Calculated properties

Q: What does GGA-PBEsol give for tetragonal InCuNi (I4mm, No. 107) (remark: without LO-TO splitting)?
A: The highest optical phonon frequency at Γ is 204 cm^-1.

Task: estimate the GGA-PBEsol result for trigonal PdCs2C2 (P-3m1, No. 164).
Answer: frequency of the lowest Γ-point optical mode (negative values denote imaginary frequencies) 26.11 cm^-1, average ε∞ 5.462, orientation-averaged phonon thermal conductivity at 300 K 5.507 W/mK, phonon thermal conductivity perpendicular to the c-axis at 300 K 1.138 W/mK, lattice thermal conductivity parallel to c (300 K) 14.24 W/mK and direction-averaged lattice contribution to the thermal conductivity at 300 K with every element isotopically pure 5.611 W/mK

Task: estimate the HSE06 hybrid DFT result for orthorhombic boron nitride (Fmm2, No. 42) (-1% (010) biaxial strain).
Answer: computed band gap Eg 4.7 eV
In the lab, unstrained BN (hexagonal, P63/mmc) shows a band gap of 6.5 eV (approximate).

Task: estimate the PET-OMAD-S (machine-learned potential) result for α′-InAg3 (Pm-3m, No. 221) (at 7.5 GPa).
Answer: compression modulus 139 GPa

Q: What does GGA-PBE give for rocksalt strontium sulphide (+1.5% (001) biaxial strain) (remark: doubtful)?
A: The me* is 0.42 m₀.

Q: What does TASK give for tetragonal AlGa2N3 (I-4m2, No. 119)?
A: The me* is 0.24 m₀.

Q: What does GGA-PBE give for zincblende cadmium telluride (at 4 GPa)?
A: The cell volume per atom is 33 Å3/atom.
Measurements on CdTe (F-43m) at ambient pressure find a volume of 34.01 Å³/atom (diffraction).

Q: What does r2SCAN meta-GGA give for Ti (Fm-3m) (at 12 GPa)?
A: The cell volume per atom is 16 Å3/atom.
As measured, Ti (P63/mmc) at ambient pressure has a volume of 17.66 Å³/atom (diffraction).

Q: What does GGA-PBEsol give for Mg2Si (Fm-3m) (-1.2% uniaxial strain along [111])?
A: The strain energy is 1.075 meV per atom and the uniaxial stress σ (positive in tension) is -1.346 GPa.

Task: estimate the HSE06@PBE result for tetragonal ordered Ga0.25Al0.75N (P-4m2, No. 115).
Answer: computed band gap Eg 4.6 eV
As measured, Ga0.25Al0.75N (alloy, wurtzite, P63mc) has a band gap of 5.25 eV (film, 300 K, deep-UV photoluminescence).

Task: estimate the GGA-PBEsol result for tetragonal TiZrN (P4/nmm, No. 129).
Answer: ΔHf -1.3 eV/atom

Q: What does GGA-PBEsol give for zinc-blende AlAs (F-43m) (+3% uniaxial strain along [110])?
A: The compression modulus is 68 GPa.
When unstrained AlAs (zincblende, F-43m) is measured, the bulk modulus is 77 GPa.

Q: What does HSE06 hybrid DFT give for zincblende aluminium phosphide (F-43m, No. 216) (at 3 GPa)?
A: The computed band gap Eg is 2.2 eV.
Measurements on AlP (F-43m) at ambient pressure find a band gap of 2.45 eV (300 K, indirect).

Task: estimate the r2SCAN meta-GGA result for trigonal Al3AgCo (P3m1, No. 156) (lattice parameters set to CoCuAl3 values).
Answer: computed band gap Eg 0.0 eV

Task: estimate the GGA-PBEsol result for Si4GeC3 (P-43m).
Answer: compression modulus 162 GPa

Q: What does rev-vdW-DF2 give for rock-salt YAs (Fm-3m)?
A: The computed band gap Eg is 0.0 eV.